Relaxed structures from a DFT study of As on O's site in In2O3 (Ia-3); As relaxed off the site, like an interstitial beside a vacancy

They can include metastable forms, forms that only their symmetry keeps from distorting, and reference structures, such as a clean host or a free molecule. Many lattices were held, and may come from another functional.

A supercell with the defect (1 As, 32 In and 47 O atoms, charge +3), relaxed in r2SCAN:
80
Lattice="0 0 -10.1756 0 10.1756 0 10.1756 0 0" pbc="T T T"
In 7.618 2.198 -10.128
In 2.568 7.935 -10.13
In 10.16 10.162 -10.133
O 3.701 1.378 -9.336
O 6.519 3.754 -9.212
O 1.416 6.407 -9.214
O 8.732 8.802 -9.214
O 0.985 3.648 -8.862
O 3.738 4.11 -8.76
O 8.818 5.987 -8.786
O 6.063 6.504 -8.838
O 4.152 8.743 -8.831
O 6.444 0.956 -8.731
O 9.193 1.39 -8.691
O 1.326 9.214 -8.635
In 10.111 7.526 -8.081
In 5.131 2.587 -8.034
In 3.025 0.091 -7.812
In 2.228 5.121 -7.669
In 7.287 5.083 -7.64
In 7.958 10.118 -7.631
In 0.016 2.607 -7.296
In 5.107 7.609 -7.316
O 1.511 1.146 -6.669
O 4.246 1.407 -6.515
O 8.831 4.092 -6.502
O 3.792 6.075 -6.526
O 9.209 8.701 -6.498
O 6.375 9.2 -6.498
O 6.058 3.686 -6.437
O 0.993 6.64 -6.403
O 1.433 3.825 -6.073
O 6.557 6.45 -6.064
O 3.347 8.929 -6.052
O 8.749 1.327 -5.781
In 0.953 9.429 -5.843
In 2.751 2.352 -5.331
In 5.162 5.116 -5.078
In 10.152 5.158 -5.108
In 7.618 8.02 -5.092
In 5.008 10.158 -5.075
In 7.557 2.964 -5.047
In 2.661 7.12 -5.012
As 9.692 0.712 -4.329
O 3.706 3.776 -4.153
O 6.39 1.371 -4.109
O 8.787 6.58 -4.081
O 1.572 8.674 -3.936
O 3.486 1.033 -3.76
O 9.211 3.763 -3.753
O 1.361 5.987 -3.659
O 4.185 6.464 -3.705
O 6.03 8.772 -3.748
O 8.779 9.439 -3.691
O 6.437 4.144 -3.625
In 5.048 2.572 -2.879
In 0.081 7.566 -2.815
In 7.172 0.049 -2.484
In 2.879 5.056 -2.518
In 7.974 5.131 -2.534
In 2.286 10.068 -2.453
In 10.022 2.548 -2.181
In 5.11 7.601 -2.178
O 1.297 4.064 -1.462
O 4.089 3.669 -1.355
O 6.433 6.055 -1.414
O 3.799 9.17 -1.386
O 8.759 0.928 -1.293
O 6.01 1.462 -1.332
O 9.217 6.503 -1.329
O 0.983 8.728 -1.26
O 1.369 1.328 -1.155
O 8.699 3.733 -0.967
O 3.649 6.418 -0.965
O 6.525 8.818 -0.979
In 2.517 2.886 -0.056
In 10.167 5.039 -0.024
In 5.082 5.085 -0.005
In 7.618 7.266 -0.009
In 5.147 10.161 -0.004

A supercell with the defect (1 As, 64 In and 95 O atoms, charge +3), relaxed in r2SCAN:
160
Lattice="-10.1756 -10.1756 0 -10.1756 0 -10.1756 0 -10.1756 -10.1756" pbc="T T T"
In -10.173 -10.165 -20.325
O -11.597 -11.532 -19.406
O -14.289 -13.815 -18.996
O -16.605 -16.223 -18.906
In -13.064 -15.244 -17.799
In -12.358 -10.219 -17.826
In -10.155 -7.57 -17.469
In -15.255 -12.7 -17.449
O -8.644 -9.027 -16.891
O -16.097 -18.95 -16.689
O -16.603 -14.261 -16.677
O -11.076 -11.654 -16.687
O -13.863 -11.117 -16.669
O -14.299 -16.649 -16.603
O -18.933 -16.56 -16.207
O -13.802 -13.882 -16.23
In -9.17 -10.917 -16.029
O -11.538 -8.848 -15.978
In -17.591 -18.004 -15.513
In -12.754 -17.459 -15.257
In -15.229 -15.199 -15.253
In -12.684 -12.339 -15.282
In -5.174 -10.207 -15.259
In -17.811 -13.022 -15.249
As -10.614 -9.463 -14.512
O -13.955 -19.001 -14.294
O -16.652 -16.574 -14.319
O -11.549 -13.809 -14.265
O -13.845 -8.802 -14.289
O -8.584 -11.719 -14.123
O -6.694 -9.154 -13.953
O -11.17 -16.66 -13.915
O -16.24 -13.816 -13.92
O -14.237 -11.594 -13.92
O -11.511 -10.927 -13.887
O -11.125 -6.44 -13.93
O -13.917 -16.215 -13.834
O -8.816 -14.407 -13.836
O -19.016 -14.252 -13.833
In -15.282 -17.777 -13.064
In -10.09 -12.816 -13.006
In -12.377 -15.26 -12.708
In -17.494 -15.244 -12.733
In -7.895 -10.301 -12.652
In -13.145 -10.145 -12.673
In -2.92 -10.149 -12.71
In -12.384 -5.041 -12.72
In -10.193 -17.794 -12.36
In -15.259 -12.727 -12.387
In -5.074 -12.737 -12.351
In -10.314 -7.623 -12.361
O -8.87 -6.097 -11.652
O -11.541 -19.371 -11.552
O -8.843 -16.234 -11.581
O -13.92 -14.292 -11.607
O -16.606 -11.15 -11.61
O -6.386 -11.169 -11.561
O -6.099 -6.508 -11.551
O -11.148 -13.847 -11.506
O -19.381 -11.59 -11.483
O -9.208 -11.624 -11.481
O -11.577 -9.248 -11.521
O -14.303 -8.715 -11.515
O -4.156 -8.74 -11.522
O -11.142 -3.655 -11.522
O -8.791 -8.84 -11.377
O -16.697 -13.928 -11.158
O -13.836 -11.535 -11.154
O -3.657 -11.51 -11.153
O -11.65 -6.433 -11.161
O -11.608 -16.608 -11.124
O -6.525 -13.916 -11.136
In -7.639 -17.432 -10.176
In -10.184 -15.264 -10.154
In -5.091 -15.245 -10.159
In -12.724 -13.074 -10.168
In -17.806 -12.392 -10.198
In -15.226 -10.181 -10.224
In -10.199 -10.193 -10.16
In -2.561 -7.973 -10.165
In -7.657 -7.309 -10.231
In -10.181 -5.122 -10.218
In -5.098 -5.102 -10.201
In -12.733 -2.888 -10.194
In -7.616 -12.391 -10.116
In -5.071 -10.177 -10.144
In -12.721 -7.975 -10.141
O -16.596 -8.772 -9.312
O -8.769 -13.902 -9.187
O -11.627 -11.529 -9.186
O -6.562 -8.841 -9.243
O -13.814 -6.403 -9.211
O -3.685 -6.444 -9.211
O -8.744 -3.774 -9.236
O -14.295 -13.864 -8.857
O -16.201 -11.619 -8.866
O -9.212 -6.542 -8.872
O -9.189 -16.659 -8.818
O -6.059 -11.585 -8.803
O -13.91 -9.216 -8.755
O -11.137 -8.758 -8.815
O -6.445 -6.068 -8.78
O -11.535 -4.168 -8.8
O -11.523 -14.299 -8.734
O -8.842 -11.127 -8.745
O -3.741 -9.207 -8.732
O -0.991 -8.765 -8.713
O -8.837 -0.974 -8.651
In -10.21 -2.654 -8.093
In -10.206 -12.7 -7.958
In -15.191 -7.582 -8.023
In -5.119 -7.632 -7.992
In -17.31 -10.089 -7.844
In -7.972 -5.109 -7.666
In -2.89 -5.106 -7.653
In -7.963 -15.205 -7.637
In -12.41 -10.18 -7.612
In -7.307 -10.16 -7.614
In -10.186 -7.629 -7.288
In -5.08 -2.588 -7.341
O -14.044 -11.174 -6.518
O -8.856 -9.193 -6.49
O -1.351 -6.095 -6.507
O -11.521 -6.044 -6.511
O -6.395 -4.122 -6.545
O -9.209 -13.801 -6.426
O -11.208 -11.583 -6.416
O -6.072 -8.74 -6.443
O -4.116 -6.525 -6.446
O -9.182 -3.592 -6.417
O -8.745 -6.404 -6.089
O -3.658 -3.756 -6.075
O -6.889 -1.252 -6.076
O -6.49 -11.498 -6.041
O -11.65 -8.821 -6.045
In -10.191 -15.193 -5.088
In -12.768 -12.362 -5.079
In -10.211 -10.151 -5.068
In -5.085 -10.151 -5.083
In -7.648 -7.967 -5.085
In -2.589 -7.209 -5.056
In -10.19 -5.09 -5.103
In -5.054 -5.119 -5.096
In -7.527 -3.098 -5.029
O -8.78 -11.49 -4.102
O -6.509 -6.434 -4.131
O -1.451 -3.703 -4.115
O -4.199 -1.407 -3.752
O -6.438 -9.2 -3.658
O -9.22 -8.725 -3.722
O -5.991 -3.727 -3.713
O -11.571 -11.119 -3.65
O -3.744 -6.042 -3.635
In -10.193 -12.682 -2.876
In -5.11 -7.623 -2.882
In -7.983 -10.156 -2.53
In -7.27 -5.133 -2.509
O -3.75 -4.112 -1.413
O -6.05 -6.504 -1.329
O -8.763 -8.827 -0.929

A supercell with the defect (1 As, 32 In and 47 O atoms, charge +3), relaxed in HSE06:
80
Lattice="0 0 -10.1514 0 10.1514 0 10.1514 0 0" pbc="T T T"
In 7.594 2.194 -10.105
In 2.558 7.922 -10.112
In 10.127 10.139 -10.12
O 3.684 1.38 -9.314
O 6.499 3.747 -9.192
O 1.414 6.399 -9.192
O 8.709 8.783 -9.188
O 0.984 3.646 -8.847
O 8.802 5.989 -8.763
O 6.056 6.487 -8.828
O 4.14 8.726 -8.805
O 6.426 0.958 -8.714
O 9.168 1.39 -8.671
O 3.728 4.106 -8.745
O 1.325 9.2 -8.649
In 10.098 7.523 -8.058
In 5.115 2.587 -8.02
In 3.005 0.092 -7.799
In 2.222 5.115 -7.655
In 7.275 5.074 -7.628
In 7.941 10.099 -7.617
In 0.017 2.609 -7.287
In 5.112 7.588 -7.315
O 1.501 1.153 -6.658
O 4.23 1.409 -6.508
O 8.811 4.082 -6.49
O 3.785 6.086 -6.519
O 9.21 8.703 -6.48
O 6.358 9.178 -6.487
O 6.041 3.691 -6.428
O 0.988 6.604 -6.396
O 1.435 3.815 -6.066
O 6.548 6.443 -6.057
O 3.285 8.94 -6.028
O 8.712 1.337 -5.761
In 0.949 9.45 -5.791
In 2.749 2.352 -5.326
In 5.147 5.119 -5.073
In 10.128 5.144 -5.099
In 7.602 8.012 -5.082
In 4.989 10.143 -5.07
In 7.53 2.971 -5.039
In 2.642 7.112 -5.013
As 9.637 0.734 -4.306
O 3.7 3.773 -4.15
O 6.359 1.38 -4.1
O 8.769 6.576 -4.072
O 1.555 8.653 -3.92
O 3.463 1.037 -3.759
O 9.182 3.765 -3.744
O 1.359 5.973 -3.658
O 4.164 6.461 -3.707
O 6.003 8.76 -3.748
O 8.731 9.44 -3.69
O 6.42 4.147 -3.624
In 5.034 2.579 -2.879
In 0.086 7.536 -2.807
In 7.137 0.057 -2.479
In 2.872 5.05 -2.518
In 7.953 5.126 -2.53
In 2.276 10.047 -2.448
In 9.987 2.553 -2.17
In 5.092 7.589 -2.179
O 1.292 4.061 -1.458
O 4.073 3.668 -1.359
O 6.416 6.052 -1.417
O 3.783 9.152 -1.382
O 8.727 0.933 -1.289
O 5.986 1.463 -1.333
O 9.19 6.487 -1.328
O 0.976 8.709 -1.266
O 1.356 1.331 -1.168
O 8.675 3.73 -0.962
O 3.641 6.409 -0.97
O 6.5 8.802 -0.98
In 2.508 2.886 -0.063
In 10.142 5.034 -0.021
In 5.068 5.077 -0.012
In 7.601 7.255 -0.014
In 5.128 10.142 -0.004

A supercell with the defect (1 As, 32 In and 47 O atoms, charge +3), relaxed in PBEsol:
80
Lattice="0 0 -10.1698 0 10.1698 0 10.1698 0 0" pbc="T T T"
In 7.611 2.204 -10.127
In 2.562 7.941 -10.126
In 10.152 10.166 -10.132
O 3.702 1.389 -9.331
O 6.511 3.762 -9.211
O 1.409 6.412 -9.212
O 8.725 8.807 -9.215
O 0.982 3.658 -8.86
O 3.73 4.116 -8.761
O 8.806 5.991 -8.791
O 6.056 6.508 -8.836
O 4.145 8.748 -8.828
O 6.439 0.965 -8.73
O 9.183 1.398 -8.695
O 1.319 9.218 -8.631
In 10.097 7.528 -8.083
In 5.124 2.594 -8.034
In 3.02 0.103 -7.809
In 2.22 5.127 -7.667
In 7.276 5.089 -7.639
In 7.952 10.12 -7.63
In 0.01 2.615 -7.295
In 5.099 7.612 -7.312
O 1.501 1.155 -6.662
O 4.237 1.415 -6.513
O 8.821 4.098 -6.5
O 3.784 6.079 -6.523
O 9.188 8.697 -6.499
O 6.367 9.202 -6.494
O 6.052 3.691 -6.438
O 0.988 6.646 -6.403
O 1.425 3.83 -6.074
O 6.544 6.453 -6.065
O 3.346 8.931 -6.05
In 0.952 9.413 -5.86
O 8.733 1.332 -5.795
In 2.743 2.354 -5.328
In 5.153 5.118 -5.08
In 10.142 5.163 -5.109
In 7.606 8.021 -5.091
In 5.001 10.158 -5.073
In 7.549 2.968 -5.049
In 2.657 7.126 -5.009
As 9.692 0.711 -4.338
O 3.698 3.78 -4.151
O 6.384 1.374 -4.108
O 8.776 6.578 -4.081
O 1.565 8.686 -3.935
O 3.487 1.043 -3.757
O 9.201 3.76 -3.758
O 1.354 5.996 -3.661
O 4.178 6.463 -3.703
O 6.023 8.774 -3.748
O 8.77 9.427 -3.686
O 6.428 4.146 -3.627
In 5.041 2.576 -2.882
In 0.073 7.574 -2.821
In 7.164 0.057 -2.487
In 2.875 5.062 -2.52
In 7.968 5.134 -2.538
In 2.283 10.073 -2.452
In 10.016 2.552 -2.184
In 5.103 7.605 -2.178
O 1.293 4.068 -1.465
O 4.083 3.676 -1.357
O 6.426 6.06 -1.417
O 3.793 9.171 -1.382
O 8.755 0.94 -1.303
O 6.006 1.469 -1.333
O 9.206 6.507 -1.334
O 0.981 8.733 -1.262
O 1.366 1.335 -1.152
O 8.692 3.74 -0.973
O 3.645 6.423 -0.969
O 6.516 8.821 -0.983
In 2.513 2.896 -0.058
In 10.158 5.044 -0.03
In 5.074 5.091 -0.008
In 7.61 7.268 -0.014
In 5.142 10.163 -0.006
